Crystal & Space group & Theory & Volume per atom [Å³ per atom] & expt. \\
\hline
strontium nickel oxide (SrNiO$_{3}$) & Pnma & r2SCAN+rVV10 & 12 & - \\
Nb1 O36 Pb12 Tc1 Ti10 & Fmm2 & DFT (r2SCAN) & 13 & - \\
vanadium sulfide (VS) & C2/m & r2SCAN+rVV10 & 16 & VS (P63/mmc): volume = 14.21 Å³/atom (diffraction) \\
Al8OsW11O48 & P1 & r2SCAN0 & 15 & - \\
strontium copper rhenium oxide (Sr$_{4}$Cu$_{3}$ReO$_{12}$) & I4/mmm & r2SCAN+U & 12 & - \\
Nb$_{4}$SiC$_{3}$ MAX phase & - & DFT (r2SCAN) & 13 & - \\
Pb2ThHfS6 & P21/c & r2SCANh & 25 & - \\
Ba7Pb(O2)8 & I4/mmm & hybrid DFT (HSE06) & 16 & - \\
aluminum ruthenium oxide (Al$_{3}$RuO$_{6}$) & R$\bar{3}$ & DFT (r2SCAN) & 9 & - \\
ErRh3Si2 & P6_3/mmc, No. 194 & DFT (r2SCAN) & 16 & - \\
Ge1 Si1 & P$\bar{6}$m2 & r2SCAN+rVV10 & 21 & - \\
Ge1 S3 Sc4 & Pnnm & DFT (r2SCAN) & 19 & - \\